Computed values

Formula, Symmetry, Case, Theory, Remark, Result, experimental value
B2 FeRh, No. 221, (001)-plane biaxial strain: -3%, PET-OMat-S (machine-learned potential), without LO-TO splitting, highest phonon wavenumber at q = 0 (without LO–TO splitting) 213 cm^-1, -
Br1 P1 Zn2, No. 160, (0001)-plane biaxial strain: +2%, PET-MAD-S 1.6+D3(BJ) (machine-learned potential), -, elastic strain energy 7.505 meV atom⁻¹; mean in-plane stress (negative in compression) 2.548 GPa, -
L10 NiFe, No. 123, -0.75% uniaxial deformation along [001], DFT (PBEsol), -, calculated band gap E_g 0.0 eV, -
In2Ga3AlN6 (indium gallium aluminum nitride), No. 8, -, GFN1-xTB (tight binding), -, G_VRH 41.65 GPa; Young's modulus (Voigt–Reuss–Hill average) 108.3 GPa; Poisson's ratio (Hill) 0.300; empirically estimated Vickers hardness 6.289 GPa; polycrystalline longitudinal sound velocity 5.210 km/s; v_t (polycrystal) 2.783 km/s, -
TlGa2P3 (thallium gallium phosphide), No. 119, -, DFT-LDA, -, hole effective mass m_h* harmonically averaged over directions 0.098 m_0; G_VRH 43.51 GPa; Young's modulus (Voigt–Reuss–Hill average) 110.1 GPa; C11 144.9 GPa; C12 30.66 GPa, -
Ta2O5 (tantalum oxide), No. 12, C2 before optimization, SevenNet-l3i5 (machine-learned potential), -, volume per atom 19 Å^3/atom, Ta2O5 (Pmmm): volume 12.73 Å³/atom (diffraction)
C3 Hf1 N3 Ti5, No. 6, -, WC, -, volume per atom 10 Å^3/atom, -
K2AgBr3 (potassium silver bromide), No. 164, -, DFT-LDA, without LO-TO splitting, highest phonon wavenumber at q = 0 (without LO–TO splitting) 176 cm^-1, -